Calculated properties

rVV10 predicts that a sheet of Sc2Se2Te in R-3m (2 layers) has a VBM depth below vacuum of 5.8 eV. DFT (PBE) predicts that a 2D slab of TiHf₃SSe₇ in Cm, no. 8 (2-layer) has a VBM depth below vacuum of 5.5 eV. PBE+D4 predicts that a 2D slab of As₂Se₃ (arsenic selenide) in C2/m, no. 12 (4-layer) has a VBM depth below vacuum of 5.1 eV. DFT (PBEsol) predicts that the (11-20) facet of Cd₂Pb₃S₃Te₂ in R3m, no. 160 (film thickness 4.2 Å) has a VBM depth below vacuum of 5.0 eV. Measurements on SnO (P4/nmm) find an ionisation energy of 4.65 eV (film, p-type, measured in air, photoelectron spectroscopy in air). LAK gives a 2D slab of SnO (tin monoxide) in Pmn2₁, no. 31 (3-layer) a VBM depth below vacuum of 5.2 eV. HSE06@PBE gives the (010) facet of Si₂As₂O in Cmc2₁, no. 36 (film thickness 12.6 Å) a VBM depth below vacuum of 5.3 eV. PW91 gives the (10-10) surface of wurtzite BeO in P63mc (11.7 Å film) a VBM depth below vacuum of 7.1 eV. In experiments on GaSe (P-6m2), the ionisation energy is 5.4 eV (ultraviolet photoemission in ultrahigh vacuum). PBE+D4 gives a 2D slab of beta-gallium selenide (4-layer) a VBM depth below vacuum of 5.2 eV. rVV10 predicts that a 2D slab of PbBr₂ (lead(II) bromide) in R-3m, no. 166 (3-layer) has a VBM depth below vacuum of 7.0 eV. r2SCAN meta-GGA gives the (10-11) surface of ilmenite CdTiO3 in R-3 (4.3 Å film) a VBM depth below vacuum of 6.1 eV. When BaO (Fm-3m) is measured, the ionisation energy is 5 eV (photoemission threshold). DFT (PBE) gives the (110) facet of rock salt barium oxide (film thickness 5.9 Å) a VBM depth below vacuum of 2.5 eV. PBE0@PBE predicts that the (11-20) facet of Li₄PCl in R-3m, no. 166 (film thickness 4.2 Å) has a VBM depth below vacuum of 4.8 eV. DFT (PBEsol) predicts that the (100) facet of CdBa₂As₂ in Cmc2₁, no. 36 (film thickness 6.8 Å) has a VBM depth below vacuum of 3.5 eV. DFT (PBE) predicts that the (111) facet of Cs₂TeCl₆ (cesium tellurium chloride) in Fm-3m, no. 225 (film thickness 5.8 Å) has a VBM depth below vacuum of 5.9 eV. PW91 predicts that the (110) facet of SnSiO₄ in C222₁, no. 20 (film thickness 15.3 Å) has a VBM depth below vacuum of 8.3 eV. HSE06 hybrid DFT predicts that the (11-20) facet of TiSiC₂ in P3m1, no. 156 (film thickness 4.9 Å) has a VBM depth below vacuum of 4.6 eV. HSEsol predicts that the (001) facet of scheelite-type NaO₄I in I4₁/a, no. 88 (film thickness 5.7 Å) has a VBM depth below vacuum of 9.6 eV. r2SCAN meta-GGA predicts that the (100) facet of Ga₂AlN₃ in Imm2, no. 44 (film thickness 7.9 Å) has a VBM depth below vacuum of 5.8 eV. DFT (PBEsol) gives the (100) surface of Cs2Se3 in Cmc21 (16.2 Å film) a VBM depth below vacuum of 4.4 eV. HSEsol predicts that the (11-20) facet of Al₂InP₃ in P3m1, no. 156 (film thickness 5.9 Å) has a VBM depth below vacuum of 6.1 eV. HSEsol predicts that a sheet of BiSb3Te6 in Pm (1 layer) has a VBM depth below vacuum of 5.3 eV. DFT (PBE) gives the (100) facet of Sc₂O₃ (scandia) in C2/m, no. 12 (film thickness 16.9 Å) a VBM depth below vacuum of 6.3 eV. r2SCAN+D3(BJ) gives a 2D slab of Sb₂STe₂ in C2/m, no. 12 (2-layer) a VBM depth below vacuum of 4.9 eV. HSE06@PBE predicts that the (110) facet of HgNa₂O₂ in I4/mmm, no. 139 (film thickness 4.9 Å) has a VBM depth below vacuum of 6.1 eV. HSEsol gives a 2D slab of CdCl₂ (cadmium chloride) a VBM depth below vacuum of 8.9 eV. DFT-LDA predicts that a 2D slab of 1T-SnSSe (4-layer) (remark: doubtful) has a VBM depth below vacuum of 5.8 eV. vdW-DF-cx gives the (11-20) facet of Cd₂SrPSb in P3m1, no. 156 (film thickness 9.0 Å) a VBM depth below vacuum of 3.9 eV. DFT (PBE) gives a neutral tellurium-on-selenium antisite in a sheet of GaInSeTe (calculated in a cell of 36 atoms) (remark: doubtful) a VBM depth below vacuum of 5.8 eV. HSE06 hybrid DFT gives the (11-20) facet of ScGaN₂ in R3m, no. 160 (film thickness 9.9 Å) a VBM depth below vacuum of 4.9 eV. HSE06@PBE gives the (11-20) surface of CsRbI2 in R-3m (13.5 Å film) a VBM depth below vacuum of 5.8 eV. r2SCAN+rVV10 predicts that the (110) facet of SnSe₂ (tin diselenide) in I-42d, no. 122 (film thickness 8.2 Å) has a VBM depth below vacuum of 6.2 eV. In the lab, GeSe (orthorhombic (GeS-type, Pnma)) shows an ionisation energy of 5.47 eV (photoemission). r2SCAN meta-GGA predicts that a 2D slab of orthorhombic germanium selenide (3-layer) has a VBM depth below vacuum of 4.7 eV.